## Ca4Sn3GeN8 (No. 166), substitutional In impurity at the Sn site, 1 in 6
DFT-HSE06 results
calculated largest spacing between adjacent energy levels near the Fermi level: 1.715 eV
calculated HOMO-LUMO gap: 0.000 eV
net μ_spin per cell: 1 μB
largest on-site spin moment: 0.198 μB

## Al2AsSb (No. 122)
SOGGA11-X results
calculated largest spacing between adjacent energy levels near the Fermi level: 3.526 eV
calculated HOMO-LUMO gap: 3.526 eV
polycrystalline shear modulus in the Voigt-Reuss-Hill approximation: 40.61 GPa
Young's modulus E in the Hill approximation: 101.3 GPa
elastic modulus C11: 104.4 GPa
elastic modulus C12: 48.46 GPa

## chalcopyrite ZnSnP2, substitutional Mo impurity at the Sn site, 1 in 10
GW (G0W0 from r²SCAN) results
calculated largest spacing between adjacent energy levels near the Fermi level: 1.063 eV
calculated HOMO-LUMO gap: 1.063 eV
experiment: undoped ZnSnP2 (I-42d): band gap = 1.69 eV (295 K, band-to-band photoluminescence)

## sodalite-type Ca4Al6O13, substitutional Hg impurity at the Al site, 1 in 12
DFT-r2SCAN results
calculated largest spacing between adjacent energy levels near the Fermi level: 3.378 eV
calculated HOMO-LUMO gap: 0.000 eV

## Zn2SiO4 phase II, substitutional Pb impurity at the Zn site, 1 in 8
RS-DDH results
calculated largest spacing between adjacent energy levels near the Fermi level: 4.666 eV
calculated HOMO-LUMO gap: 4.666 eV
experiment: undoped Zn2SiO4 (willemite, R-3): band gap = 5.4 eV

## Al2Se2Te (No. 109), substitutional I impurity at the Te site, 1 in 8
DFT-HSE06 results
calculated largest spacing between adjacent energy levels near the Fermi level: 1.984 eV
calculated HOMO-LUMO gap: 0.831 eV
net μ_spin per cell: 1 μB
largest on-site spin moment: 0.144 μB

## GaB3N3P (P3m1)
DFT-r2SCAN results
calculated largest spacing between adjacent energy levels near the Fermi level: 0.962 eV
calculated HOMO-LUMO gap: 0.962 eV

## beta-Ge3N4, substitutional Si impurity at the N site (site 2 of 2), 1 in 16
DFT-HSE06 results
calculated largest spacing between adjacent energy levels near the Fermi level: 2.715 eV
calculated HOMO-LUMO gap: 0.000 eV

## ZnTeMoO6 (P21212), W substituting for Mo, 1 in 4
HISS results
calculated largest spacing between adjacent energy levels near the Fermi level: 4.679 eV
calculated HOMO-LUMO gap: 4.679 eV

## Tl6SI4 (P4/mnc)
BEEF-vdW results
calculated largest spacing between adjacent energy levels near the Fermi level: 1.789 eV
calculated HOMO-LUMO gap: 1.789 eV
experiment: band gap = 2.04 eV

## Ga7AlTeSe7 (P3m1), neutral Ga vacancy (site 4 of 7), 48-atom cell
HSE12s results
remark: doubtful: the moment doesn't fit the electron count, so bands are partly filled on this k-mesh
calculated largest spacing between adjacent energy levels near the Fermi level: 0.422 eV
calculated HOMO-LUMO gap: 0.000 eV
net μ_spin per cell: 0.571 μB
largest on-site spin moment: 0.040 μB

## WMo3S3Te5 (No. 6)
r²SCAN0 results
calculated largest spacing between adjacent energy levels near the Fermi level: 1.687 eV
calculated HOMO-LUMO gap: 1.687 eV

## CuSbS (No. 62), substitutional Nb impurity at the Sb site, 1 in 8
DFT-HSE06 results
calculated largest spacing between adjacent energy levels near the Fermi level: 0.492 eV
calculated HOMO-LUMO gap: 0.492 eV
net μ_spin per cell: 2 μB
largest on-site spin moment: 1.399 μB

## CsRbTl2I4 (P2/m), Sr substituting for Cs, 1 in 4
DFT-r2SCAN results
remark: doubtful: the moment doesn't fit the electron count, so bands are partly filled on this k-mesh
calculated largest spacing between adjacent energy levels near the Fermi level: 3.191 eV
calculated HOMO-LUMO gap: 0.000 eV

## Ge3Si13 (No. 1)
DFT-HSE06 results
calculated largest spacing between adjacent energy levels near the Fermi level: 1.000 eV
calculated HOMO-LUMO gap: 1.000 eV

## monoclinic Rb2MoO4, substitutional Cl impurity at the O site (site 1 of 3), 1 in 16
HSE06@PBE results
calculated largest spacing between adjacent energy levels near the Fermi level: 3.451 eV
calculated HOMO-LUMO gap: 2.288 eV
net μ_spin per cell: 1 μB
largest on-site spin moment: 0.629 μB

## Rb2PtBr2I4 (I4/mmm), S substituting for Br, 1 in 8
MN15 results
remark: doubtful: the cell's symmetry or starting geometry may have kept it from a lower structure
calculated largest spacing between adjacent energy levels near the Fermi level: 2.650 eV
calculated HOMO-LUMO gap: 2.650 eV

## CuSiO3 (Pmma), Sn substituting for Si, 25% Sn
SCAN0 results
remark: not the ground state
calculated largest spacing between adjacent energy levels near the Fermi level: 4.785 eV
calculated HOMO-LUMO gap: 4.785 eV
net μ_spin per cell: 4 μB
largest on-site spin moment: 0.794 μB
experiment: undoped CuSiO3 (dehydrated dioptase, R-3): band gap = 3.52 eV (powder, 300 K, UV-VIS reflectance)

## CuBS2 (I-42d), Se substituting for S, 1 in 16
DFT-HSE06 results
calculated largest spacing between adjacent energy levels near the Fermi level: 2.742 eV
calculated HOMO-LUMO gap: 2.742 eV
experiment: CuBS2 (I-42d): optical gap = 3.61 eV (at an unstated temperature, by diffuse reflectance, on a powder)

## Ba2Sc2O5 (No. 55), substitutional Cs impurity at the Ba site, 1 in 8
r²SCANh results
calculated largest spacing between adjacent energy levels near the Fermi level: 3.258 eV
calculated HOMO-LUMO gap: 0.255 eV
net μ_spin per cell: 1 μB
largest on-site spin moment: 0.356 μB

## ScSbO4 (No. 15), substitutional N impurity at the O site (next to 2 Sb and 1 Sc), 1 in 16
LC-ωPBE results
calculated largest spacing between adjacent energy levels near the Fermi level: 8.766 eV
calculated HOMO-LUMO gap: 8.766 eV
net μ_spin per cell: 1 μB
largest on-site spin moment: 0.744 μB

## BaSi4O9 (No. 188), substitutional Pb impurity at the Si site (4-fold site), 1 in 8
HISS results
calculated largest spacing between adjacent energy levels near the Fermi level: 4.935 eV
calculated HOMO-LUMO gap: 4.935 eV

## SnGeSeTe (No. 156), substitutional I impurity at the Se site (site 2 of 3), 1 in 9
DFT-HSE06 results
calculated largest spacing between adjacent energy levels near the Fermi level: 0.390 eV
calculated HOMO-LUMO gap: 0.000 eV

## Hf2ZrS3Se3 (No. 146), substitutional Mo impurity at the Zr site, 1 in 4
DFT-HSE06 results
calculated largest spacing between adjacent energy levels near the Fermi level: 1.109 eV
calculated HOMO-LUMO gap: 0.000 eV
net μ_spin per cell: 2 μB
largest on-site spin moment: 1.830 μB

## Sr2SnO4 (No. 64), substitutional Ge impurity at the Sn site, 1 in 4
DD-RSH-CAM results
calculated largest spacing between adjacent energy levels near the Fermi level: 6.230 eV
calculated HOMO-LUMO gap: 6.230 eV
experiment: undoped Sr2SnO4 (Cmce): optical gap = 4.6 eV (roughly, at an unstated temperature, by optical absorption)

## LaTl2BiSe4 (No. 10), substitutional As impurity at the Bi site, 1 in 4
DFT-HSE06 results
calculated largest spacing between adjacent energy levels near the Fermi level: 1.292 eV
calculated HOMO-LUMO gap: 1.292 eV

## Cs2WO2F4 (No. 12)
DFT-HSE06 results
calculated largest spacing between adjacent energy levels near the Fermi level: 4.168 eV
calculated HOMO-LUMO gap: 4.168 eV

## SnSi3 (No. 59)
GAM results
calculated largest spacing between adjacent energy levels near the Fermi level: 0.667 eV
calculated HOMO-LUMO gap: 0.667 eV

## BaCu2S2 (I4/mmm), Sr substituting for Ba, 1 in 5
DFT-HSE06 results
remark: doubtful
calculated largest spacing between adjacent energy levels near the Fermi level: 1.610 eV
experiment: undoped BaCu2S2 (phase not stated): band gap = 2.3 eV

## wurtzite CdS, substitutional Te impurity at the Cd site, 1 in 24
rMS-RPBEl results
remark: doubtful
calculated largest spacing between adjacent energy levels near the Fermi level: 0.798 eV
experiment: undoped CdS (hexagonal, P63mc): band gap = 2.42 eV

## YInO3 (No. 185), substitutional Li impurity at the In site, 1 in 6
DFT-HSE06 results
calculated largest spacing between adjacent energy levels near the Fermi level: 1.776 eV
calculated HOMO-LUMO gap: 1.776 eV
net μ_spin per cell: 2 μB
largest on-site spin moment: 0.794 μB
experiment: undoped YInO3 (P63cm): band gap = 3.8 eV (powder, diffuse reflectance edge)

## Pb3S2Te (No. 2), neutral Te vacancy, 24-atom cell
DFT-HSE06 results
calculated largest spacing between adjacent energy levels near the Fermi level: 0.757 eV
calculated HOMO-LUMO gap: 0.757 eV